## CsN₂ [I4/mmm, #139]
DFT (PBE) results
remark: without LO-TO splitting
highest optical phonon frequency at Γ: 1836 cm⁻¹

## FeCo2 [I4/mmm]
CHGNet 0.3.0 (machine-learned potential) results
remark: doubtful: it relaxed to a cell whose proportions differ from the given one's by over 8%; without LO-TO splitting
highest optical phonon frequency at Γ: 152 cm⁻¹

## Ca3Ga2O5Cl2 [I4/mmm]
PBE+D3(BJ) results
remark: without LO-TO splitting
highest optical phonon frequency at Γ: 773 cm⁻¹

## chalcopyrite AGSe
r2SCAN meta-GGA results
remark: without LO-TO splitting
highest optical phonon frequency at Γ: 246 cm⁻¹
expt.: highest zone-centre phonon = 254.8 cm⁻¹ (Raman scattering)

## Cs₅RbI₆ [P3̄m1, #164]
DFT (PBEsol) results
remark: without LO-TO splitting
highest optical phonon frequency at Γ: 87 cm⁻¹

## rocksalt strontium selenide [Fm3̄m, #225]
PET-OMat-S (machine-learned potential) results
remark: without LO-TO splitting
highest optical phonon frequency at Γ: 126 cm⁻¹
expt.: zone-centre TO phonon = 141 cm⁻¹

## AlBCTe [P3m1, #156]
rVV10 results
remark: without LO-TO splitting
highest optical phonon frequency at Γ: 912 cm⁻¹

## ordered InSe₀.₅S₀.₅ [P6̄m2, #187]
SevenNet-0+D3(BJ) (machine-learned potential) results
remark: without LO-TO splitting
highest optical phonon frequency at Γ: 284 cm⁻¹